{"compound": "COSe", "space_group": "R3m, no. 160", "method": "DD-r2SCANH", "computed smallest direct gap [eV]": 7.560}
{"compound": "Pb2Cd2ZnSe5", "space_group": "Cm, no. 8", "method": "HSE", "formation energy [eV/atom]": -0.6}
{"compound": "TiNiGa", "space_group": "P-62m, no. 189", "measured": "volume = 14.08 Å³/atom (diffraction)", "method": "GGA-PBEsol", "volume [Å³/atom]": 13}
{"compound": "VPt3Se4Te4", "space_group": "P3m1, no. 156", "system": "spins alternating (10-10) planes", "method": "HSE06+D3(BJ)", "magnetic moment [μB/atom]": 0.0}